First-principles data

Crystal  Symmetry  Case  Functional  Result  measured
InGaAl2N4  Cm, No. 8  under uniaxial strain of -1.2% in the [010] direction  PBEsol  static dielectric constant 10.1  -
PdAuSn$_8$  C222  -  vdW-DF-C09  density of states within about 0.2 eV of the Fermi level 0.402 states/eV per atom  -
10H-SiC  P3m1  -  PBEsol  lattice constant a 3.080 Å; lattice constant c 25.20 Å; density 3.216 g/cm³; mean distance to the nearest neighbour 1.886 Å; shortest distance from Si to another atom 1.885 Å  a = 3.08, c = 25.18 Å (10H); SiC (6H, P63mc): density = 3.21 g/cm³ (calculated from cell, X-ray)
HfTa$_2$ZrSi$_4$  Pmm2  (001) plane strained biaxially by -1%  PBE  density of states within about 0.2 eV of the Fermi level 0.520 states/eV per atom; mean in-plane stress, positive in tension -1.658 GPa  -
Lu$_4$Ti$_3$O$_{12}$  R-3  -  PBE  hole mass (harmonic mean over directions) 0.918 m_e; shear modulus (Hill average) 89.12 GPa; Young's modulus (Hill average) 225.7 GPa; elastic constant C11 340.4 GPa; elastic constant C12 158.2 GPa  -
TiSi$_3$C$_4$  P3m1  (0001) plane strained biaxially by +0.8%  PBEsol  volume 11.1 Å³/atom  -
KBiZr$_2$O$_6$  Pmm2  -  HSE06@PBE  calculated smallest direct gap 4.800 eV  -
La$_2$Co$_3$  Cmce  uniaxial [001] strain of +2.4%  PET-OMat-S (machine-learned potential)  energy relative to the unstrained cell 1.135 meV/atom; uniaxial stress, positive in tension 0.849 GPa  -
L10 FePt  -  under 5 GPa  r2SCAN  magnetic moment 1.75 μB/atom  FePt (P4/mmm) at ambient pressure: net moment = 1.7 μB/atom
CsCl-type MgPd  Pm-3m  -  PBEsol  volume 15.6 Å³/atom  volume = 15.19 Å³/atom (diffraction)
CdI2-type ZrSe$_2$  -  cell parameters taken from SnSe$_2$  PBE+D3(BJ)  shear modulus (Hill average) 23.65 GPa; Young's modulus (Hill average) 55.93 GPa; elastic constant C11 95.90 GPa; elastic constant C12 15.25 GPa; elastic constant C13 7.01 GPa  -
SrCaTiSnO$_6$  Pmmm  -  MACE-MPA-0 (machine-learned potential)  formation energy -2.76 eV/atom  -
LiO  P42/mmc  -  r2SCAN  density of states within about 0.2 eV of the Fermi level 0.139 states/eV per atom  -
Pb$_2$AlTaO$_6$  P4/mmm  -  SevenNet-l3i5 (machine-learned potential)  elastic constant C44 96.18 GPa  -
Cd$_3$Hg$_3$SeTe$_5$  Cm  -  PBEsol  density 6.850 g/cm³; mean distance to the nearest neighbour 2.760 Å; lattice constant a 23.64 Å; lattice constant b 4.565 Å; lattice constant c 7.888 Å; β of the conventional cell 109.4 °  -
AuBiNF  P3m1  -  PBE+D3(BJ)  density 9.745 g/cm³; mean distance to the nearest neighbour 2.267 Å; lattice constant a 3.522 Å; lattice constant c 6.964 Å; mean distance from the N site to its 4 nearest neighbours 2.138 Å  -